Computed values

According to hybrid DFT (HSE06), intermetallic LiCaBi (Pnma, No. 62) has a computed lowest direct bandgap of 1.08 eV, a crystal density of 5.45 g/cm^3 and a signed distance to the hull of all other phases (positive above) of -82 meV atom⁻¹.

At the hybrid DFT (HSE06) level, tetradymite-type Sb2Te2Se (R-3m) shows a computed lowest direct bandgap of 0.35 eV. In the lab, Sb2Te2Se (R-3m) shows a band gap of 0.34 eV (296 K, optical transmission).

At the hybrid DFT (HSE06) level, SrLaMgNbO6 (Pc) shows a computed lowest direct bandgap of 5.18 eV.

At the hybrid DFT (HSE06) level, beta-Li₃PO₄ shows a computed lowest direct bandgap of 8.10 eV, a crystal density of 2.50 g/cm^3 and a signed distance to the hull of all other phases (positive above) of -145 meV atom⁻¹. Experimentally, Li3PO4 (Pmn21) has a density of 2.46 g/cm³ (lithiophosphate, measured specific gravity). Experimentally, Li3PO4 (Pnma) has an optical gap of 8.16 eV (single crystal, 293 K, optical absorption edge at K = 100 cm-1).

At the hybrid DFT (HSE06) level, the lithium lutetium oxide Li₄Lu₂O₅ (Cmmm, No. 65) shows a computed lowest direct bandgap of 4.42 eV.

At the DFT (r2SCAN) level, the strontium aluminum arsenide Sr₃Al₂As₄ (C2/c, No. 15) shows a computed lowest direct bandgap of 1.54 eV.

At the DFT (r2SCAN) level, Sr₂ZnGe₂O₇ melilite shows a computed lowest direct bandgap of 3.80 eV. When Sr2ZnGe2O7 (P-421m) is measured, the band gap is 4.31 eV (powder, 295 K, diffuse reflectance).

According to hybrid DFT (HSE06), wurtzite-stannite Cu₂HgGeS₄ (Pmn2₁, No. 31) has a computed lowest direct bandgap of 1.23 eV, a crystal density of 5.43 g/cm^3 and a signed distance to the hull of all other phases (positive above) of -20 meV atom⁻¹. Experimentally, it has a band gap of 1.6 eV (high-temperature orthorhombic) and a density of 5.5185 g/cm³ (high-temperature orthorhombic, calculated from X-ray cell).